DFT results

HSE06 run on NaSi2N3 (Cmc21) finished: calculated lowest direct bandgap = 5.83 eV
r2SCAN+DMFT on the frontier bands at 600 K, paramagnetic run on GdTiO3 (Pnma) finished: frontier-band DMFT gap in the paramagnetic phase = 1.8 eV, lasting local magnetic moment from dynamical mean-field theory for the frontier bands = 1 μ_B
r²SCAN run on ScIrSi (Pnma) finished: bulk modulus K = 181 GPa
r2SCAN+DMFT on the frontier bands at 600 K run on Rb3Ti4F16 (P-4m2), bands: r2scan, kelvin: 600 finished: z component of the instantaneous local moment in frontier-band DMFT = 0.86 μ_B
r²SCAN run on Li8Fe7CoAs8 (P-4m2) (remark: the magnetic order is undecided) finished: magnetic moment = 0.0 μB per atom
DD-r2SCANH with spin-orbit coupling run on B1 baria finished: DD-r2SCANH minimum direct gap minus fundamental gap = 0.00 eV
r²SCAN run on Ho3Hf5Os8 (Pm-3m) finished: bulk modulus K = 203 GPa
r²SCAN run on GaTi3N4 (R3m) finished: heat of formation = -1.5 eV atom⁻¹
r2SCAN+rVV10 run on In2TeS5 (P-1) finished: mass density = 4.08 g/cm3, signed distance to the hull of all other phases (positive above) = 68 meV atom⁻¹, E_coh = 3.31 eV atom⁻¹
r²SCAN run on CrRu6Ga4Al (Immm), (100) surface finished: vacuum work function = 4.7 eV
r²SCAN run on ε-FeSi-type nickel monosilicide finished: bulk modulus K = 203 GPa [expt.: bulk modulus = 161 GPa (powder, diamond anvil cell XRD at room temperature)]
r2SCAN+U run on ScTiOsO6 (P321) finished: maximum local magnetic moment = 1.33 μ_B, Js = 0.00 T, energy of the lowest non-ferromagnetic order relative to the ferromagnetic state = -29 meV per magnetic atom